{"compound": "beta-tin nitride", "method": "DFT-PBEsol", "calculated band gap Eg [eV]": 0.1, "expt.": "Sn3N4 (γ, spinel, Fd-3m): band gap = 1.6 eV (direct, approximate)"}
{"compound": "Sn2BiSb3Te8", "space_group": "Cm", "system": "+1.5% biaxial strain in the (100) plane", "method": "HSE06@PBE", "remark": "doubtful: the step to a band edge, which was taken from another method's bands, may not hold here", "calculated band gap Eg [eV]": 0.2}
{"compound": "In2PSb", "space_group": "P3m1", "method": "r2SCAN+D4", "calculated band gap Eg [eV]": 0.0}
{"compound": "orthorhombic Ta2VTiSi4", "space_group": "Pmm2", "system": "+2.25% shear deformation between [010] and [001]", "method": "DFT (LDA)", "calculated band gap Eg [eV]": 0.0}
{"compound": "LaScB2O6", "space_group": "R-3", "system": "-0.75% uniaxial strain along [11-20]", "method": "DFT-PBEsol", "calculated band gap Eg [eV]": 4.7}
{"compound": "tetragonal WNb3", "space_group": "P4/mmm", "system": "ε_biax = +1.6% in the (100) plane, all other strains zero", "method": "DFT-PBE", "calculated band gap Eg [eV]": 0.0}
{"compound": "cubic MgIn2O4 (magnesium indium oxide)", "space_group": "Fd-3m", "system": "in the unit cell of CdIn2O4", "method": "PBE+D3", "calculated band gap Eg [eV]": 1.5}
{"compound": "WCrS2Se2", "space_group": "P3m1", "system": "-1% biaxial strain in the (0001) plane", "method": "DFT-HSE06", "calculated band gap Eg [eV]": 0.7}
{"compound": "trigonal Ge2Sc2Te5", "space_group": "P-3m1", "system": "ε = +1.5% along [0001], all other strain components zero", "method": "DFT (LDA)", "calculated band gap Eg [eV]": 0.6}
{"compound": "NbMo2ReS8", "system": "two-dimensional (2D) nanosheet", "method": "DFT-HSE06", "calculated band gap Eg [eV]": 1.7}
{"compound": "tetragonal CeMoSi", "space_group": "P4/nmm", "method": "DFT-PBEsol", "calculated band gap Eg [eV]": 0.0}
{"compound": "monoclinic Ge4Si", "space_group": "C2/m", "system": "+0.8% isotropic strain within the (100) plane", "method": "DFT-PBE", "remark": "doubtful: the gap is so narrow that the bands may be crossed or inverted", "calculated band gap Eg [eV]": 0.1, "expt.": "unstrained Ge0.8Si0.2 (diamond, random alloy, Fd-3m): band gap = 0.85 eV (300 K)"}
{"compound": "CdInAlO4", "space_group": "Imma", "system": "+1.5% biaxial strain in the (001) plane", "method": "optB86b-vdW", "calculated band gap Eg [eV]": 1.3}
{"compound": "Zn4S3Te", "space_group": "Cm", "system": "-1% biaxial strain in the (001) plane", "method": "DFT-r2SCAN", "calculated band gap Eg [eV]": 1.4}
{"compound": "tetragonal Ba2CaTi3O9", "space_group": "P4/mmm", "method": "B3LYP", "calculated band gap Eg [eV]": 3.6}
{"compound": "orthorhombic Ga5P2Bi3", "space_group": "Imm2", "system": "ε_biax = -4.5% in the (100) plane, all other strains zero", "method": "DFT (LDA)", "calculated band gap Eg [eV]": 0.0}
{"compound": "rhombohedral MgZnO2", "space_group": "R3m", "system": "under 6 GPa", "method": "DFT-PBE", "calculated band gap Eg [eV]": 1.7, "expt.": "Mg0.5Zn0.5O (alloy): band gap = 4.5 eV (film)"}
{"compound": "trigonal Ga5AlN6", "space_group": "P3m1", "method": "AM05", "calculated band gap Eg [eV]": 2.1}
{"compound": "trigonal YSc2N3", "space_group": "P-3m1", "method": "DFT-r2SCAN", "calculated band gap Eg [eV]": 0.4}
{"compound": "InGaN2", "space_group": "P3m1", "system": "+1% biaxial strain in the (10-10) plane", "method": "optB88-vdW", "calculated band gap Eg [eV]": 0.0, "expt.": "In0.5Ga0.5N (alloy, wurtzite, P63mc): band gap = 1.75 eV (film, 295 K, optical absorption)"}
{"compound": "rhombohedral As2Te2S", "space_group": "R3m", "method": "HSE06@PBE", "calculated band gap Eg [eV]": 0.5}
{"compound": "trigonal CdZnS2", "space_group": "P3m1", "system": "in the unit cell of CdZnSe2", "method": "GLLB-SC", "calculated band gap Eg [eV]": 2.3}
{"compound": "monoclinic In2GaAlS6", "space_group": "Cm", "method": "HSE06@PBE", "calculated band gap Eg [eV]": 2.3}
{"compound": "rhombohedral InGaAl2O6", "space_group": "R3", "system": "+1% isotropic strain within the (0001) plane", "method": "DFT (LDA)", "calculated band gap Eg [eV]": 2.6}
{"compound": "orthorhombic Mg3ZnO4", "space_group": "Imma", "method": "HSE06@PBE", "remark": "doubtful: the step to a band edge, which was taken from another method's bands, may not hold here", "calculated band gap Eg [eV]": 4.2}
{"compound": "rhombohedral In2B2N3As", "space_group": "R3m", "system": "under 1 GPa", "method": "rev-vdW-DF2", "calculated band gap Eg [eV]": 0.0}
{"compound": "K3GaSe3", "space_group": "P21/c", "system": "-4.5% biaxial strain in the (010) plane, other dimensions held", "method": "WC", "calculated band gap Eg [eV]": 2.2}
{"compound": "monoclinic ScGa2Al3N6", "space_group": "C2/m", "method": "PBE0", "calculated band gap Eg [eV]": 5.0}
{"compound": "Sb2S3 (antimony trisulfide)", "system": "two-dimensional (2D) nanosheet, in-plane εxx = εyy = +1%", "method": "DFT-PBE", "calculated band gap Eg [eV]": 1.3}
{"compound": "tetragonal indium monotelluride", "space_group": "I4/mcm", "system": "under uniaxial strain of -2.25% in the [110] direction", "method": "BLYP", "calculated band gap Eg [eV]": 0.5, "expt.": "unstrained InTe (I4/mcm): band gap = 0.22 eV (polycrystal, optical absorption)"}
{"compound": "rhombohedral KBS2 (potassium metathioborate)", "space_group": "R3m", "method": "DFT-PBEsol", "calculated band gap Eg [eV]": 0.3}
{"compound": "rhombohedral Al2CS", "space_group": "R3m", "system": "under uniaxial strain of +1% in the [1-100] direction", "method": "WC", "calculated band gap Eg [eV]": 0.8}